When Be2Y2BaAs4 (R-3m) is calculated with HSE06, the theoretical E_gap is 0.32 eV.
When Lu2CdS4 (Fd-3m) (gap: HSE06, wavelength: 400, thickness: 500) is calculated with an independent-particle absorption spectrum (r2SCAN+rVV10, shifted to HSE06's gap), the theoretical absorption onset offset E_onset − Eg is 0.32 eV, the index of refraction n for 400 nm light is 2.68 and the Δn(400 nm) is 0.000.
We ran r²SCAN on the (110) face of Fe2Sr2O5 (Pbam) and found that its surface energy is 0.96 J m⁻².
When PbPtTi (F-43m) is calculated with r²SCAN, the E_form is -0.62 eV per atom.
We ran Boltzmann equation in r2SCAN on Cs3ScB2O6 (P21) (temperature: 300) and found that its average lattice thermal conductivity at room temperature (r2SCAN) is 0.56 W/mK, its κ_lat along the lowest-conductivity axis (T = 300 K, BTE, r²SCAN) is 0.38 W/mK, its max/min LTC anisotropy at room temperature (DFT-r2SCAN + BTE) is 1.70, its r2SCAN Boltzmann-equation mean phonon linewidth relative to frequency at room temperature is 5.56 % and its fractional contribution of intermode tunnelling to κph at room temperature from the phonon Boltzmann equation in r2SCAN is 36.47 %.
We ran PBEsol on Ni4YB (P6/mmm) and found that its net magnetization is 0.00 μB per atom.
As measured, NiB (Cmcm) has a volume of 8.02 Å³/atom (diffraction). We ran r²SCAN on CrB-type NiB and found that its V/N is 7.9 Å³ per atom.
When the (11-23) surface of TlNbI6 (R3) is calculated with r2SCAN+rVV10, the surface energy is 0.18 J m⁻².
When rutile-type MgH2 (carriers: electrons) is calculated with full matrix elements in PBEsol, on HSE06's bands, the electron mobility calculated with full electron–phonon matrix elements is 170 cm² V⁻¹ s⁻¹.
We ran anisotropic Eliashberg theory in r2SCAN on PbNb6Te (P4/nmm) and found that its superconducting transition temperature from anisotropic Eliashberg theory with the r2SCAN functional is 4.5 K.
In the lab, SbAs (R-3m) shows a volume of 25.35 Å³/atom (diffraction). When SbAs (P63mc) is calculated with r2SCAN+D4, the V/N is 28.7 Å³ per atom.
We ran r²SCAN on CdZnTeBr2 (Imm2) and found that its K0 is 13 GPa.
We ran DD-r2SCANH with spin-orbit coupling on AgTlI2 (I4/mcm) and found that its theoretical E_gap is 2.20 eV.
When ZnH2 (Cmce) is calculated with rev-vdW-DF2, the net magnetization is 0.00 μB per atom.
When MoNb2O8 (Cmm2) is calculated with r²SCAN, the ε_elec from r2SCAN is 6.36.
When NbTaAl2Na4O10 (Pm) is calculated with r²SCAN, the theoretical E_gap is 2.88 eV.
When Hf2AsTe2 (R-3m) is calculated with r2SCAN+rVV10, the V/N is 25.8 Å³ per atom.
When the (012) face of Ti4GeSi3 (P21/m) is calculated with r²SCAN, the work function is 4.06 eV.
We ran r²SCAN on CuLuO2 (Pnma) and found that its modulus of rigidity (G) is 50 GPa and its elastic modulus (E) is 132 GPa.
We ran r²SCAN on the (100) face of TaScO4 (Cmmm) and found that its ionisation energy is 7.33 eV.
Experiment gives TiSi2 (Fddd) a volume of 14.14 Å³/atom (diffraction). When C40 TiSi2 is calculated with r²SCAN, the V/N is 14.0 Å³ per atom.
When Mg4NiO5 (R-3m) is calculated with r2SCAN+U, the modulus of rigidity (G) is 129 GPa and the elastic modulus (E) is 312 GPa.
We ran r2SCAN with independent particles and HSEsol's gap on InKSb4 (Pnma) (gap: own, wavelength: 589, thickness: 500) and found that its variation of the optical absorption onset with polarisation is 0.48 eV, its linear absorption coefficient at a wavelength of 589 nm is 12.07 per μm, its maximum theoretical power conversion efficiency (PCE) of a solar absorber layer 500 nm thick is 20.0 % and its high-frequency dielectric constant ε∞ in the independent-particle approximation is 11.60.
We ran r²SCAN on Y2SrTe3 (P63/mmc) and found that its V/N is 31.8 Å³ per atom.
When V3NiO8 (P1) is calculated with r2SCAN+U, the modulus of rigidity (G) is 62 GPa and the elastic modulus (E) is 164 GPa.
We ran anisotropic Eliashberg theory in r2SCAN on Ti3ZrN3 (C2/m) and found that its Tc (anisotropic Eliashberg, r2SCAN, any SOC correction included) is 1.8 K.
When CuK2AsS4 (Fddd) is calculated with r²SCAN, the E_form is -0.69 eV per atom.
When OsReB4 (P-6m2) is calculated with r²SCAN, the V/N is 9.0 Å³ per atom.
We ran Meep, on r2SCAN on full-Heusler SnZrRu2 and found that its wire-grid polarisation extinction ratio for 365 nm light is 47.2 dB and its TM transmittance of the wire-grid polarizer at 365 nm is 60 %.
We ran r²SCAN on InPtNa4 (P63/mmc) and found that its second-largest principal plasma energy ħω_p as a fraction of the largest is 1, its solar absorptivity of a planar surface is 26 %, its daylight transmittance at a film thickness of 10 nm is 63 %, its Q_LSP (−ε′/ε″) at 633 nm is 2.16, its reflectance at 633 nm is 77 % and its ΔR between polarizations at 633 nm is 13 points.
When the (110) face of NbIrRbO6 (P2) is calculated with r²SCAN, the surface energy is 0.71 J m⁻².
When tetragonal BiOI (P4/nmm) is calculated with r²SCAN, the net magnetization is 0.00 μB per atom.